According to mBEEF, Sc2Ag3 in I4/mmm, #139 (external pressure of 10 GPa) has a volume of 18 Å³ per atom.
At the r2SCAN level, Cr5S4 in I4/m, #87 (remark: not the ground state; doubtful) shows a volume of 18 Å³ per atom.
According to HSE12, Mg4CuSi in I422 has a volume of 19 Å³ per atom.
According to HSE06+D3, Sn3S2Se4 in P-3m1, #164 (+1.5% isotropic strain within the (0001) plane) has a volume of 26 Å³ per atom.
At the PBEsol level, BaAg2SiSe2Te2 in C2, #5 shows a volume of 28 Å³ per atom.
According to HSE06, NiSnF6 in R-3, #148 (external pressure of 2.5 GPa) has a volume of 13 Å³ per atom. In the lab, NiSnF6 (R-3) at ambient pressure shows a volume of 13.18 Å³/atom (diffraction).
According to SG4, ordered MoAs0.5P0.5 in Pmn21, #31 has a volume of 15 Å³ per atom.
At the r2SCAN level, CaGa2B2O7 in R32, #155 shows a volume of 14 Å³ per atom.